Calculated properties

UIr3B2 (space group P6/mmm), +1.5% uniaxial strain along [0001] by LDA => volume 13 Å³/atom; vs measured: unstrained UIr3B2 (P6/mmm): volume 13.24 Å³/atom (diffraction)
CrFe3 (space group #59) by r2SCAN (remark: without LO-TO splitting) => highest-frequency Γ mode without LO–TO splitting 306 1/cm
Zr3GeO8 (space group #121), external pressure of 1.5 GPa by r2SCAN => hole effective mass (harmonic mean over directions) 1.985 m_e
PdHgIn4 (space group #123) by vdW-DF3-opt2 => calculated band-gap energy 0.0 eV
Fe3IrN (space group #221) by r2SCAN (remark: doubtful) => lowest optical-branch frequency at the BZ center (negative for an imaginary mode) 127.2 1/cm
Ge3Si2C (space group #156) by GFN1-xTB (tight binding) => DOS near EF (about ±0.2 eV) 0.065 states/eV per atom, C11 67.47 GPa, C12 113.1 GPa, C13 48.24 GPa, C33 191.5 GPa, C44 24.41 GPa
NbRu4Al3 (space group #65) by r2SCAN (remark: doubtful) => DOS near EF (about ±0.4 eV) 0.499 states/eV per atom
Cs4IrS4 (space group #12), -1.5% uniaxial deformation along [100] by HSE06 (remark: not the ground state) => longest Cs bond length in the first coordination shell 4.053 Å, mean strain normal to the load axis 0.738 %
PdCoO2 delafossite, +1.2% shear, axes [1-100] and [0001] by PBEsol+DMFT => long-time d-shell moment in the paramagnet (maximum over sites) 0.076 μB, maximum instantaneous local moment of a d shell 1.038 μB, m*/m_band 1.233
MoMnAs (space group #129), -1.5% uniaxial deformation along [100] by PBEsol => lattice constant c 6.344 Å, mass density 8.336 g/cc, mean nearest-neighbour distance 2.513 Å, minimum distance from Mn to its nearest neighbors 2.450 Å, longest Mn bond length in the first coordination shell 2.784 Å, mean strain normal to the load axis 0.667 %
GeSi5 (space group #21), under biaxial strain of +1.5% in the (001) plane by SG4 => strain energy per atom 4.439 meV atom⁻¹, ⟨σ∥⟩ (tension positive) 2.328 GPa
Zr3S4Te2 (space group #164) by r2SCAN+D3(BJ) (remark: doubtful) => volume 25 Å³/atom
Ir2Ni4Al2C (space group #123) by SCAN+rVV10 => DOS near EF (about ±0.2 eV) 0.232 states/eV per atom
Ca4HgSn2 (space group R-3m) by PET-OMat-S (machine-learned potential) => GH 22.69 GPa, E_Hill 55.16 GPa, C11 62.74 GPa, C12 17.12 GPa, C13 17.37 GPa, C33 61.57 GPa
HfCu4Cd (space group F-43m) by r2SCAN-L => DOS near EF (about ±0.2 eV) 0.166 states/eV per atom
C4H2N10O7 (space group #7), external pressure of 1.5 GPa by PET-OMAD-S+D3(BJ) (machine-learned potential) => volume 10 Å³/atom; vs measured: C4H2N10O7 (Pc) at ambient pressure: volume 10.80 Å³/atom (173 K, diffraction)
Cd2Ti2SnO8 (space group #12) by HSE06 => mass density 5.770 g/cc, mean nearest-neighbour distance 1.993 Å, lattice parameter a 11.15 Å, cell parameter along the b axis 6.073 Å, lattice constant c 5.233 Å, β (conventional cell) 112.8 °
MoTa2Se3Te3 (space group #156) by LDA => volume 23 Å³/atom
Ba2La2Cu2Se3S3 (space group #6), under biaxial strain of +3% in the (001) plane by PBEsol (remark: doubtful) => hole effective mass (harmonic mean over directions) 2.132 m_e
cubic Mn3Ga (space group #225), external pressure of 6 GPa by HSE06 => calculated band-gap energy 0.0 eV; vs measured: Mn3Ga (tetragonal DO22, I4/mmm) at ambient pressure: band gap 0 eV (a metal, no gap)
MgZr3C (space group #221) by PBEsol => volume 19 Å³/atom
Pd2AuCuSn4 (space group #149) by HSE06 => DOS near EF (about ±0.4 eV) 0.292 states/eV per atom
Ba2Y2O5 (space group #123) by HSE06 (remark: doubtful) => hole effective mass (harmonic mean over directions) 1.252 m_e
Cl (space group #64), +2.25% uniaxial deformation along [100] by LDA (remark: doubtful) => hole effective mass (harmonic mean over directions) 6.481 m_e